DFT results

Within GGA-PBE, the (101) surface of KNi2S2 in I4/mmm (7.3 Å film) is found to have a work function of 4.2 eV.
The (100) surface of Nb2W3Mo2 in C2/m (9.9 Å film) was studied in DFT-LDA, where its work function equals 4.1 eV.
A sheet of C in Fmmm (4 layers) was studied in DFT-LDA, where its work function equals 4.5 eV. As measured, C (graphene) has a work function of 4.5 eV (monolayer, neutral graphene).
Within DFT-LDA, the (101) surface of Ca3Cu2O4Cl2 in I4/mmm (3.8 Å film) is found to have a work function of 5.5 eV.
Within GGA-PBE, a nanosheet of Nb₃VS₄Se₄ (remark: doubtful) is found to have a work function of 5.4 eV.
a (112̄0)-oriented WC-type TaC surface (9.1 Å thick layer) was studied in GGA-PBE, where its work function equals 4.2 eV. Experiment gives TaC (Fm-3m) a work function of 4.38 eV.
Within MS2, a nanosheet of HfSeTe in P3m1, trigonal (thickness of 2 layers) (remark: doubtful) is found to have a work function of 5.0 eV.
Within r²SCAN, a (001)-oriented Hf₂Au surface in I4/mmm, tetragonal (5.8 Å thick layer) is found to have a work function of 3.9 eV.